Calculated properties

We ran PET-OMat-S+D3(BJ) (machine-learned potential) on Hg4Te3Se (P-43m) and found that its v_L (polycrystal) is 2.690 km s⁻¹, its transverse sound velocity v_t of the polycrystalline aggregate is 1.268 km s⁻¹ and its elastic Debye temperature θ_D is 131.5 K. We ran PET-MAD-S 1.6 (machine-learned potential) on MgCd3 (Pm-3m) and found that its v_L (polycrystal) is 3.070 km s⁻¹, its transverse sound velocity v_t of the polycrystalline aggregate is 1.332 km s⁻¹ and its elastic Debye temperature θ_D is 162.0 K. We ran PET-MAD-S 1.6 (machine-learned potential) on WS3 (Pm-3m) and found that its v_L (polycrystal) is 5.971 km s⁻¹, its transverse sound velocity v_t of the polycrystalline aggregate is 2.660 km s⁻¹ and its elastic Debye temperature θ_D is 304.2 K. When MoCo2Al (P4/mmm) (lattice parameters set to TiCo2Al values) is calculated with r2SCAN, the v_L (polycrystal) is 6.918 km s⁻¹, the transverse sound velocity v_t of the polycrystalline aggregate is 3.692 km s⁻¹ and the elastic Debye temperature θ_D is 532.3 K. When Na2InAl (F-43m) (on the lattice of Na2InGa) is calculated with SevenNet-l3i5 (machine-learned potential), the v_L (polycrystal) is 3.418 km s⁻¹, the transverse sound velocity v_t of the polycrystalline aggregate is 1.563 km s⁻¹ and the elastic Debye temperature θ_D is 182.5 K. Measurements on GeTe (R3m) find a longitudinal speed of sound of 2.98 km/s (polycrystal, 300 K, resonant ultrasound) and a transverse speed of sound of 1.74 km/s (polycrystal, 300 K, resonant ultrasound). Measurements on GeTe (rhombohedral, R3m) find a Debye temperature of 215.3 K (ceramic, 300 K, from elastic constants, derived from ultrasonic sound velocities). When cubic GeTe is calculated with PET-OMAD-S (machine-learned potential), the v_L (polycrystal) is 3.829 km s⁻¹, the transverse sound velocity v_t of the polycrystalline aggregate is 2.206 km s⁻¹ and the elastic Debye temperature θ_D is 247.2 K. When Zr4C3N (Pm-3m) is calculated with PET-OMAD-S (machine-learned potential), the v_L (polycrystal) is 7.853 km s⁻¹, the transverse sound velocity v_t of the polycrystalline aggregate is 4.716 km s⁻¹ and the elastic Debye temperature θ_D is 669.9 K. We ran PBEsol on Ba2YBiO6 (Fm-3m) (on the lattice of Ba2YNbO6) and found that its v_L (polycrystal) is 6.078 km s⁻¹, its transverse sound velocity v_t of the polycrystalline aggregate is 3.354 km s⁻¹ and its elastic Debye temperature θ_D is 452.7 K. We ran SevenNet-0 (machine-learned potential) on PdSb3 (Im-3) and found that its v_L (polycrystal) is 3.330 km s⁻¹, its transverse sound velocity v_t of the polycrystalline aggregate is 1.301 km s⁻¹ and its elastic Debye temperature θ_D is 146.3 K. We ran PET-OMat-S (machine-learned potential) on vacancy-ordered double perovskite Cs2WCl6 and found that its v_L (polycrystal) is 2.095 km s⁻¹, its transverse sound velocity v_t of the polycrystalline aggregate is 1.168 km s⁻¹ and its elastic Debye temperature θ_D is 120.6 K. When cubic CsSnBr3 (Pm-3m) is calculated with LDA, the v_L (polycrystal) is 3.129 km s⁻¹, the transverse sound velocity v_t of the polycrystalline aggregate is 1.511 km s⁻¹ and the elastic Debye temperature θ_D is 152.9 K. Experimentally, Si (Fd-3m) has a longitudinal speed of sound of 8.43 km/s (approximate), a transverse speed of sound of 5.344 km/s (cubic, 0 K) and a Debye temperature of 625 K (approximate value). We ran LDA on diamond cubic Si and found that its v_L (polycrystal) is 8.801 km s⁻¹, its transverse sound velocity v_t of the polycrystalline aggregate is 5.258 km s⁻¹ and its elastic Debye temperature θ_D is 643.0 K.